Simulation summary

DFT (r2SCAN) run on GdPd2Pt2 intermetallic (Cmmm) finished: E_form = -0.76 eV per atom
DFT (r2SCAN) run on CsCl-type MnHg (Pm-3m) finished: E_form = 0.04 eV per atom; vs experimental value: formation enthalpy = -1 kcal/mol
DFT (r2SCAN) run on MnO2 (P21/c) finished: E_form = -1.99 eV per atom; vs experimental value: MnO2 (pyrolusite, P42/mnm): formation enthalpy = -520.9 kJ/mol (298 K)
r2SCAN+U run on Li2CuFeO4 (lithium copper iron oxide) (I-4m2) finished: E_form = -1.63 eV per atom
DFT (PBE) run on HfIrAu (F-43m) finished: E_form = -0.32 eV per atom
hybrid DFT (HSE06) run on Mg2HfZrN4 (magnesium hafnium zirconium nitride) (R-3m) finished: E_form = -1.50 eV per atom
DFT (r2SCAN) run on Li2BeH4 (lithium beryllium hydride) (I4_1/a) finished: E_form = -0.32 eV per atom
r2SCAN+U run on TlSr2MnO5 (P4/mmm) finished: E_form = -2.28 eV per atom
DFT (PBE) run on La2Rh9B6 (lanthanum rhodium boride) (P6/mmm) finished: E_form = -0.65 eV per atom
DFT (PBE) run on CoInO3 (Pnma) finished: E_form = -1.18 eV per atom
r2SCAN+D4 run on Ir4TeS5 (P2_12_12) finished: E_form = -0.38 eV per atom
DFT (PBE) run on Ta4PtB4 (tantalum platinum boride) (Pmmn) finished: E_form = -0.79 eV per atom
r2SCAN+rVV10 run on LiVO3 (lithium vanadium oxide) (P2_1/m) finished: E_form = -2.54 eV per atom
r2SCAN+U+rVV10 run on MnTcO3 (P-1) finished: E_form = -1.84 eV per atom
DFT (r2SCAN) run on Nb3Ru5B2 (niobium ruthenium boride) (P4/mbm) finished: E_form = -0.52 eV per atom
r2SCAN+U run on AgUOsO6 (P21) finished: E_form = -1.88 eV per atom
HSE06+D3 run on arsenolite (As4O6) finished: E_form = -1.19 eV per atom; vs experimental value: formation enthalpy = -314 kcal/mol (octahedral, 298 K)
r2SCAN+rVV10 run on AlN (Fm-3m) finished: E_form = -1.53 eV per atom; vs experimental value: AlN (P63mc): formation enthalpy = -75.6 kcal/mol (single crystal, 298.15 K, oxygen combustion calorimetry)
DFT (r2SCAN) run on Ba4CoZnAs4 (barium cobalt zinc arsenide) (P-1) finished: E_form = -1.05 eV per atom
r2SCAN+rVV10 run on Mn2Tl15S3 (manganese thallium sulfide) (R-3m) finished: E_form = -0.25 eV per atom
DFT (r2SCAN) run on Dy4MgBi5 intermetallic (R-3m) finished: E_form = -0.88 eV per atom
r2SCAN+U run on Mg4Mn5(AsO4)6 (I-4) finished: E_form = -2.05 eV per atom
r2SCAN+U run on cubic MoO3 finished: E_form = -1.79 eV per atom; vs experimental value: MoO3 (Pnma): formation enthalpy = -755.3 kJ/mol (298 K)
r2SCAN+D4 run on BiTe (bismuth telluride) (P-3m1) finished: E_form = -0.23 eV per atom; vs experimental value: formation enthalpy = -34 kJ/mol (298 K, EMF of concentration cells)
DFT (r2SCAN) run on LiPdPtAs (lithium palladium platinum arsenide) (P4/nmm) finished: E_form = -0.44 eV per atom
DFT (r2SCAN) run on HfTa3VC5 (Cm) finished: E_form = -0.72 eV per atom
DFT (r2SCAN) run on LiV4O8 (lithium vanadium oxide) (I-4m2) finished: E_form = -2.55 eV per atom
DFT (r2SCAN) run on PbHgCdO4 (Pmc21) finished: E_form = -0.88 eV per atom
DFT (r2SCAN) run on CsCdBr3 (cesium cadmium bromide) (I4/mcm) finished: E_form = -1.48 eV per atom; vs experimental value: CsCdBr3 (P63/mmc): formation enthalpy = -743 kJ/mol, or -1.54 eV/atom (powder, 298.1 K, solution calorimetry)
DFT (PBE) run on Ta2MnCo5B2 (tantalum manganese cobalt boride) (P4/mbm) finished: E_form = -0.39 eV per atom
DFT (r2SCAN) run on CaCu2Ga intermetallic (R-3m) finished: E_form = -0.29 eV per atom
DFT (r2SCAN) run on LaZrAs (lanthanum zirconium arsenide) (I4/mmm) finished: E_form = -1.13 eV per atom